Within r2SCAN, CaMgZn10 [Pmmm] is found to have an abs. cross section per particle volume (small sphere in water, 400–700 nm) of 11 μm²/μm³ and an abs. cross section per particle volume (small sphere in water, 700–1350 nm) of 3.7 μm²/μm³.
Within r2SCAN+rVV10, SrPbSe2 [P4/mmm] is found to have a Sr-site V_zz of 0.24 ×10²¹ V/m², an asymmetry parameter η of the Sr EFG tensor of 0.00, an absolute value of eQV_zz/h at the strontium nucleus of 1.80 MHz, a highest Sr NQR frequency of 0.300 MHz, a Pb-site V_zz of -0.161 ×10²¹ V/m² and an asymmetry parameter η of the Pb EFG tensor of 0.00.
Within r2SCAN, BaRhZn2Ga [P4/mmm] is found to have a G of 34.1 GPa, an E-modulus of 88.2 GPa, a Poisson ratio of 0.29, a density of 6.41 g/cc, an incompressibility K of 71.5 GPa and a universal elastic anisotropy index of 4.4.
In experiments on GaTe (C2/m), the bulk modulus is 36.1 GPa (high-pressure diffraction). Within r2SCAN+rVV10, monoclinic gallium telluride [C2/m, monoclinic] is found to have a bulk modulus of 24 GPa.
Na6BaI8 [Fm-3m] was studied in r2SCAN+rVV10, where its formation energy relative to the convex hull equals 37 meV/atom, its E_coh per atom equals 2.94 eV per atom, its density equals 3.96 g/cc and its heat of formation with spin-orbit effects included equals -1.545 eV per atom.
Within r2SCAN, orthorhombic La2RhIr [Amm2, orthorhombic] is found to have a CIE L* of 82, an a* (CIELAB colour) of -2, a b* value of 2 and a CIELAB chroma C* of 3.
Within r2SCAN, hexagonal ZnSc3N2 [P63/mmc, hexagonal] is found to have an unscreened free-electron (Drude) plasma energy of 3.12 eV, a minimum unscreened ħω_p over polarizations of 1.57 eV, a ħω of the lowest plasmon of 2.13 eV, a transparency window width above the plasmon energy of 0.00 eV, a −Re(ε)/Im(ε) at a wavelength of 633 nm of 0.27 and a total solar absorptance of an opaque surface of 50 %.
TlBO2 [P41] was studied in r2SCAN + SOC, where its spin splitting of the valence band equals 18 meV, its conduction band spin-splitting energy equals 10 meV and its spin-splitting strength α in the conduction band equals 0.18 eV Å.